Computed values

Calculations on Ge3SeTe2 (C2/m) (at 1 GPa) with DFT-r2SCAN yield an atomic volume of 24.6 Å³ per atom. With PET-OMat-S (machine-learned potential), we obtain for K2AuScCl6 (Fm-3m) an atomic volume of 28.4 Å³ per atom. Calculations on CuInPCl (I2_12_12_1) (+1% (001) biaxial strain) with MACE-MPA-0 (machine-learned potential) (remark: doubtful: it relaxed to a cell whose proportions differ from the given one's by over 8%) yield an atomic volume of 27.1 Å³ per atom. When CaBi2 (Cmcm) is measured, the volume is 30.82 Å³/atom (diffraction). Calculations on CaBi2 (Cmcm) with PET-OMat-S (machine-learned potential) yield an atomic volume of 31.6 Å³ per atom.